{"compound": "Sc₃O₄F", "space_group": "Pnma", "method": "DFT-r2SCAN", "net magnetic moment [μB per atom]": 0.00}
{"compound": "CsAlO₂", "space_group": "Fd3̄m", "method": "r2SCAN+rVV10", "volume [Å³ per atom]": 16.6, "lab value": "volume = 16.60 Å³/atom (diffraction)"}